At the r²SCANh level, Mg12CdZn23O36 (Cm) shows a V/N of 11.8 Å³/atom.
In the lab, PrCuO2 (R-3m) shows a volume of 17.34 Å³/atom (diffraction). According to r2SCAN meta-GGA, delafossite PrCuO2 has a V/N of 17.7 Å³/atom.
When ThBi2 (P4/nmm) is measured, the volume is 31.27 Å³/atom (diffraction). At the r²SCAN+rVV10 level, ThBi2 (P4/nmm) shows a V/N of 31.7 Å³/atom.
When FeNi (P4/mmm) is measured, the volume is 11.49 Å³/atom (diffraction). At the r2SCAN meta-GGA level, L10 FeNi (P4/mmm) shows a V/N of 11.2 Å³/atom.
At the r²SCAN+rVV10 level, CsAg3Te2 (C2/m) shows a V/N of 29.4 Å³/atom.
At the r²SCAN+rVV10 level, Cs2CdS2 (Ibam) shows a V/N of 34.2 Å³/atom.
At the r2SCAN meta-GGA level, Zn16NbSi15O48 (P1) shows a V/N of 11.2 Å³/atom.
According to r2SCAN meta-GGA, NbPdB (Cmcm) has a V/N of 12.5 Å³/atom.
According to GGA-PBEsol, YHf3N4 (P63/mmc) has a V/N of 12.0 Å³/atom.
At the r²SCAN+rVV10 level, ZrTi3N4 (Cmmm) shows a V/N of 10.1 Å³/atom.
At the r2SCAN meta-GGA level, Ni2FeO4 (Fd-3m) shows a V/N of 9.8 Å³/atom.
According to r2SCAN meta-GGA, Sc2AgS (Cmcm) has a V/N of 19.3 Å³/atom.
At the HSEsol level, CaAgO2 (C2/m) shows a V/N of 13.1 Å³/atom.
When MnGa2S4 (C2/c) is measured, the volume is 20.77 Å³/atom (diffraction). According to r²SCANh, MnGa2S4 (I-4) has a V/N of 21.9 Å³/atom.
According to r2SCAN meta-GGA, SrMg9Au2 (I41/amd) has a V/N of 22.7 Å³/atom.
According to r2SCAN meta-GGA, Cu23Al8Cl (P4/mmm) (treated as non-magnetic) has a V/N of 12.4 Å³/atom.
Experiment gives NaTa3O8 (Ibam) a volume of 11.05 Å³/atom (diffraction). At the r2SCAN meta-GGA level, NaTa3O8 (C2/c) shows a V/N of 12.1 Å³/atom.
At the r2SCAN meta-GGA level, Mg2FeNb2O8 (C2/c) shows a V/N of 11.1 Å³/atom.
According to r2SCAN meta-GGA, Mn2Fe3Ga3 (C2/m) has a V/N of 13.1 Å³/atom.
According to r²SCAN+rVV10, CaAg8Cd3Si4Te8Se8 (C2) has a V/N of 28.2 Å³/atom.
Experimentally, GdInO3 (P63cm) has a volume of 14.27 Å³/atom (273 K, diffraction). At the r²SCANh level, gadolinium indate (P63cm) shows a V/N of 14.3 Å³/atom.
According to HSE06 hybrid DFT, Sr3CaHf4O12 (Pm) has a V/N of 13.4 Å³/atom.
According to r²SCANh, Ga7Al8BAs8P8 (P1) has a V/N of 20.8 Å³/atom.
At the r²SCAN+rVV10 level, BiFeSb14Te24 (Cm) shows a V/N of 32.5 Å³/atom.